Simulation summary

With PBE+D3(BJ), we obtain for AlB3Sb4 (space group P-6m2) a volume of 22 Å³/atom.

With PET-OMat-S (machine-learned potential), we obtain for In2GaAlSb4 (space group Pm) a volume of 33 Å³/atom.

With Tersoff (force field), we obtain for wurtzite SiGe (+1.2% equibiaxial strain in (11-20)) a volume of 22 Å³/atom.

Calculations on ZrTiO4 (space group P21212) (-1% equibiaxial strain in (010)) with rigid-ion Morse (force field) yield a volume of 11 Å³/atom.

With SevenNet-l3i5 (machine-learned potential), we obtain for Cu2NiSe3 (space group P-6m2) (at 6 GPa) a volume of 18 Å³/atom.

With PBE+U, we obtain for ZnMn2O4 (space group Fddd) a volume of 11 Å³/atom. Experimentally, ZnMn2O4 (I41/amd) has a volume of 10.80 Å³/atom (diffraction).

With GGA-PBE, we obtain for GeSi2N4 (space group Pm) (-2% equibiaxial strain in (001)) a volume of 11 Å³/atom.

With MACE-MPA-0 (machine-learned potential), we obtain for HfSnO4 (space group Cmmm) a volume of 13 Å³/atom.

With PBE+D3(BJ), we obtain for W3MoSe8 (space group Imm2) (-1.5% equibiaxial strain in (010)) a volume of 19 Å³/atom.

With optB88-vdW, we obtain for Zn3S2Se (space group P3m1) a volume of 22 Å³/atom.

Calculations on LiSr3SbO6 (space group R-3c) with GGA-PBE yield a volume of 14 Å³/atom.

Calculations on ZrNbH4 (space group R-3m) with GGA-PBEsol yield a volume of 8 Å³/atom.

With PET-OMat-S (machine-learned potential), we obtain for Hf2Ti3CN4 (space group C2/m) (+3% biaxial strain in the (100) plane) a volume of 11 Å³/atom.

With SevenNet-0 (machine-learned potential), we obtain for HfVN2 (space group P4/mmm) a volume of 11 Å³/atom.

Calculations on hcp Ni (space group P63/mmc) with r²SCAN yield a volume of 11 Å³/atom. In experiments on Ni (Fm-3m), the volume is 10.94 Å³/atom (293 K, diffraction).

With GGA-PBEsol, we obtain for Sr2MgWO6 (space group P4/mbm) a volume of 13 Å³/atom.